Within r²SCAN, Cu2O (space group Pn-3m) (remark: without LO-TO splitting) is found to have a highest zone-center phonon of 646 cm⁻¹. When it is measured, the highest zone-centre phonon is 605 cm⁻¹ (cuprite, single crystal, infrared reflectance with Kramers-Kronig transformation). Al2GaInO6 (space group R3) ((0001) in-plane biaxial strain of -3.6%, no out-of-plane cell relaxation) was studied in PBEsol, where its energy relative to the unstrained cell equals 49.24 meV/atom and its mean in-plane stress, positive in tension equals -23.80 GPa. Al3GaIn2N6 (space group Cm) (ε_biax = +0.75% in the (001) plane) was studied in PET-MAD-S 1.6 (machine-learned potential), where its volume equals 12.2 Å³ per atom. Al6Cu4CoRu (space group P2/m) was studied in PBEsol, where its calculated band gap equals 0.00 eV. CuCo (space group Cmmm) (at 6 gigapascals) was studied in PBEsol, where its volume equals 10.7 Å³ per atom. Within r²SCAN, TiHfSr2O6 (space group Pmm2) (ε_biax = +3% in the (001) plane) is found to have a mean in-plane stress, positive in tension of 10.14 GPa. Within LAK, MnMgGe (space group P4/nmm) (ε_[001] = -0.75%, uniaxial) is found to have a density of states within about 0.2 eV of the Fermi level of 0.414 states/eV per atom, a spin polarisation near the Fermi level of 0.29 % and a largest spin moment on one atom of 3.410 μB. Experimentally, unstrained MnMgGe (P4/nmm) has an ordered moment of 2.9 μB (powder, for Mn, 2 K, neutron diffraction). Al3PAs2 (space group Imm2) was studied in MACE-MPA-0 (machine-learned potential), where its formation energy equals -0.54 eV per atom. lonsdaleite Ge was studied in GFN1-xTB (tight binding), where its lowest optical phonon at the zone centre (negative if imaginary) equals 48.95 cm⁻¹. Within PBE, Ca2ZrTiO6 (space group Amm2) (remark: doubtful) is found to have an electron effective mass of 1.12 electron masses. A sheet of CdBrI (+0.8% biaxial strain in its plane) was studied in r²SCAN, where its energy relative to the unstrained cell equals 0.720 meV/atom and its mean in-plane stress, positive in tension equals 0.301 N/m. Within PET-MAD-S 1.6 (machine-learned potential), SnZnCdO4 (space group Imma) (ε_biax = -1.6% in the (010) plane) is found to have a volume of 12.5 Å³ per atom. TiHfPb2O6 (space group Amm2) was studied in PBE, where its calculated band gap equals 2.73 eV. Within PBEsol, Ga8In2As5Sb5 (space group Cm) ((001) in-plane biaxial strain of +2%, no out-of-plane cell relaxation) is found to have a mean distance to the nearest neighbour of 2.557 Å, a shortest distance from As to its first shell of neighbours of 2.468 Å and a longest distance from As to its first shell of neighbours of 2.660 Å. Within LDA, CuSbS2 (space group Pnma) is found to have a hole mass (harmonic mean over directions) of 3.015 m_e. Within MACE-MPA-0+D3(BJ) (machine-learned potential), AlScN2 (space group C2/m) is found to have a volume of 9.9 Å³ per atom.